## MgMnSSe (Pmm2, no. 25)
TPSS results
remark: not the ground state
net moment: 1.2 μB/atom

## SiC (P63/mmc)
PW91 results
remark: doubtful: it includes the strain energy of another functional's geometry
energy relative to the P63mc structure: 852.2 meV/atom

## tantalum titanium silicide TaTiSi2 (Cmmm, no. 65)
DFT-LDA results
longest distance from Si to its first shell of neighbours: 2.936 Å

## ClINi, two-dimensional structure
rSCAN results
largest spin moment on one atom: 1.474 μB

## yttrium indium nitride YInN2 (P4/nmm, no. 129), -1.6% uniaxial deformation along [110]
DFT (PBE) results
volume: 14 Å³/atom

## C3Si3Sn2 (P3m1, no. 156)
RPBE results
remark: doubtful
density of states within about 0.2 eV of the Fermi level: 0.063 states/eV per atom

## praseodymium copper manganese arsenide Pr2Cu9Mn3As7 (Pm, no. 6)
DFT (PBE) results
lattice constant a: 9.917 Å
lattice constant b: 4.008 Å
lattice constant c: 9.929 Å
β of the conventional cell: 120.0 °

## yttrium scandium gallium nitride YScGaN3 (Imm2, no. 44)
PET-OMat-S+D3(BJ) (machine-learned potential) results
lowest optical phonon at the zone centre (negative if imaginary): -161.2 cm⁻¹

## ordered Mg0.5Cd0.25Zn0.25Se (Pm, no. 6)
DFT (PBEsol) results
bulk modulus: 52 GPa

## Fe2Co3Pt3 intermetallic (P-4m2, no. 115), (001) in-plane biaxial strain of -0.8%
AM05 results
net moment: 1.5 μB/atom

## barium yttrium iron oxide Ba3YFeO6 (R-3c, no. 167)
PBE+U results
volume: 17 Å³/atom

## CuPt-ordered InGaSb2 (R3m), -2% biaxial strain in the (11-20) plane
DFT (PBEsol) results
volume: 31 Å³/atom

## strontium niobium ruthenium oxide Sr3NbRu2O9 (Cmmm, no. 65), (001) in-plane biaxial strain of +2%
revPBE results
density of states within about 0.4 eV of the Fermi level: 0.384 states/eV per atom
spin polarisation near the Fermi level: -24.83 %
largest spin moment on one atom: 0.852 μB

## C3Ge5 (P3m1, no. 156), pressurized to 4 GPa
DFT (PBEsol) results
volume: 15 Å³/atom

## CSn3 (Pm)
DFT (PBEsol) results
mean distance from the Sn site to its first shell of neighbours: 2.713 Å

## manganese aluminum telluride MnAl2Te4 (I-42m, no. 121)
DFT (PBEsol) results
hole mass (harmonic mean over directions): 0.702 m_e
largest spin moment on one atom: 4.120 μB

## MgGeSb2 (R3m)
DFT (PBEsol) results
energy of formation: 0.1 eV/atom

## Fe2SbPSe6, sheet, +6% biaxial strain in its plane
DFT (PBEsol) results
remark: doubtful
work function: 4.7 eV

## ZrCl3 (P63/mcm)
LDA (VWN) results
remark: doubtful: the k-points may have missed a band edge, or a crossing of bands
density of states within about 0.2 eV of the Fermi level: 0.357 states/eV per atom

## O2PbSeZr (P4/mmm, no. 123)
DFT (PBEsol) results
hole mass (harmonic mean over directions): 0.169 m_e

## RbCuTe (P4/nmm)
hybrid DFT (HSE06) results
calculated smallest direct gap: 1.177 eV

## wurtzite Si0.5Ge0.5, -3.6% uniaxial deformation along [0001], cell otherwise fixed
MACE-MPA-0 (machine-learned potential) results
remark: without LO-TO splitting
top optical phonon: 343 cm-1
experiment: Si0.5Ge0.5 (diamond-type random alloy, Fd-3m): highest zone-centre phonon 490 cm⁻¹ (film, 300 K, Raman scattering)

## AlIn4N3Sb2 (R3m, no. 160)
revPBE results
volume: 21 Å³/atom

## AsOsP (Pmn21, no. 31), pressurized to 6 GPa
MACE-MPA-0 (machine-learned potential) results
volume: 16 Å³/atom